At the PBEsol level, the (110) facet of CuSn₄ (Ccce, orthorhombic) (d_slab = 8.5 Å) shows a vacuum work function of 4.01 eV.

At the r2SCAN+rVV10 level, the (110) facet of MnRh (Pm3̄m, cubic) (d_slab = 12.7 Å) shows a vacuum work function of 4.52 eV.

According to optB86b-vdW, the (010) surface of TiGe2 (Immm) (5.3 Å film) has a vacuum work function of 4.43 eV.

At the LDA level, a (100) film of Cu3Si (about 7 Å thick, with Au for the outermost Cu) shows a vacuum work function of 5.22 eV.

At the PBEsol level, the (101̄0) facet of Ti₂CN (R3̄m, rhombohedral) (d_slab = 5.2 Å) shows a vacuum work function of 4.05 eV.

At the r2SCAN level, a thin (101̄0)-oriented layer of ZrN (≈8 Å thick, Zr → V substitution at the outermost Zr sites) (remark: doubtful) shows a vacuum work function of 3.29 eV.

According to PBE, the (112̄0) facet of delafossite PdCoO₂ (d_slab = 7.2 Å) has a vacuum work function of 4.68 eV. As measured, PdCoO2 (R-3m) has a work function of 7.8 eV (single crystal, (0001) face, scanning tunnelling microscopy).

According to PBE, the (112̄0) facet of ordered W₀.₅Mo₀.₅N (P3m1, trigonal) (d_slab = 4.4 Å) has a vacuum work function of 3.37 eV.

At the PBE level, the (101̄0) facet of NiAs-type IrSn (d_slab = 13.8 Å) shows a vacuum work function of 4.39 eV.

According to PBEsol, the (100) surface of CrSnO4 (Cmmm) (13.0 Å film) has a vacuum work function of 7.12 eV.

According to PBEsol, the (100) surface of CoNiAl2 (Pmma) (8.1 Å film) has a vacuum work function of 4.89 eV.

According to PBE+D3(BJ), a two-dimensional structure of VPtSe₂Te₂ (Cm, monoclinic) (1L) has a vacuum work function of 4.58 eV.

According to PBEsol, the (110) facet of LaSb₂ (Cmce, orthorhombic) (d_slab = 6.7 Å) has a vacuum work function of 3.92 eV.

According to PBEsol, the (112̄0) facet of ZrWC₂ (P6̄m2, hexagonal) (d_slab = 9.3 Å) has a vacuum work function of 3.89 eV.

According to PBE+D3(BJ), a two-dimensional structure of ZrSeTe (P3m1, trigonal) (5-layer) (remark: doubtful) has a vacuum work function of 4.99 eV.

At the PBE level, the (110) facet of B1 ZnO (d_slab = 4.6 Å) shows a vacuum work function of 4.97 eV. In the lab, ZnO (P63mc) shows a work function of 4.6 eV (catalyst support, n-type).

At the PBEsol level, the (112̄0) facet of Ti₃NbCN₃ (R3m, rhombohedral) (d_slab = 4.5 Å) shows a vacuum work function of 3.57 eV.

At the PBE level, the (112̄0) facet of rhombohedral Sb (d_slab = 13.1 Å) shows a vacuum work function of 4.29 eV. As measured, Sb (R-3m) has a work function of 4.56 eV (mean of literature values, surface cleanliness less certain).

According to PBE, the (11-20) surface of MoN (P63/mmc) (5.7 Å film) has a vacuum work function of 4.17 eV. Experimentally, MoN (phase not stated) has a work function of 5.33 eV (capacitor top electrode material).

According to LDA, the (100) facet of ordered PdSn₀.₅Ge₀.₅ (Pmn2₁, orthorhombic) (d_slab = 5.4 Å) has a vacuum work function of 4.61 eV.

At the PBEsol level, the (100) surface of BaIn2SiGe (I4mm) (6.9 Å film) shows a vacuum work function of 3.75 eV.

At the PBEsol level, the (100) facet of ordered PtGe₀.₅Si₀.₅ (Pmma, orthorhombic) (d_slab = 9.8 Å) shows a vacuum work function of 4.83 eV.

According to PBEsol, the (010) facet of ordered Ta₀.₅Nb₀.₅As₀.₅P₀.₅ (Imm2, orthorhombic) (d_slab = 10.2 Å) has a vacuum work function of 4.67 eV.

At the PBE level, the (010) surface of PdNiGe2 (Pmc21) (5.9 Å film) shows a vacuum work function of 4.21 eV.

At the LDA level, the (010) facet of MoPt2-type VNi₂ (d_slab = 7.0 Å) shows a vacuum work function of 4.73 eV.

At the PBE level, the (0001) facet of ordered In₀.₂₅Al₀.₇₅ (P6₃/mmc, hexagonal) (d_slab = 12.8 Å) shows a vacuum work function of 3.95 eV.

According to PBE, the (010) surface of HfZrTiN3 (Imm2) (9.0 Å film) has a vacuum work function of 2.35 eV.

At the PBEsol level, the (010) facet of MoP₂ (Cmc2₁, orthorhombic) (d_slab = 16.7 Å) shows a vacuum work function of 4.85 eV.

At the PBE level, Cl substituting for S in a sheet of Ta4SeS (1 in 4) (remark: doubtful) shows a vacuum work function of 3.69 eV.

According to PBEsol, the (010) facet of ordered Sb₂Se₀.₅Te₂.₅ (Cm, monoclinic) (d_slab = 6.3 Å) has a vacuum work function of 4.40 eV.

At the PBEsol level, the (110) surface of IrCoCdSi (P4mm) (8.0 Å film) shows a vacuum work function of 4.77 eV.

According to PBEsol, the (100) facet of SiC (Ama2, orthorhombic) (d_slab = 4.3 Å) has a vacuum work function of 4.84 eV. Experimentally, SiC (phase not stated) has a work function of 3.5 eV (effective Richardson value, thermionic emission).